Compound & Space group & Case & Functional & Calculated band gap [eV] & observed \\
\hline
InSH & Pm, No. 6 & -1% [001] uniaxial strain & TPSSh & 2.6 & - \\
Ta5Bi & Cmmm & - & r²SCAN+D3(BJ) & 0.0 & - \\
BaNiO2 & P3121 & on the lattice of BaZnO2 & HSE06 & 2.6 & - \\
Sr$_{2}$AgBi & P4/mmm, No. 123 & initial symmetry P4/mmm, configuration 2 & HSE06 & 0.0 & - \\
LiH$_{4}$PCO$_{3}$ & P2$_{1}$/c, No. 14 & +1.2% [010] uniaxial strain & rVV10 & 5.4 & - \\
IrRu7 & Fm-3m & +2.25% shear strain between [110] and [001] & vdW-DF & 0.0 & - \\
InGaP2 & P3m1 & -3% biaxial strain in the (0001) plane & HSE06 & 1.6 & unstrained InGaP2 (alloy, F-43m): band gap 1.9 eV (295 K) \\
MgSn$_{2}$O$_{3}$ & P4mm, No. 99 & - & r²SCAN+D3(BJ) & 1.2 & - \\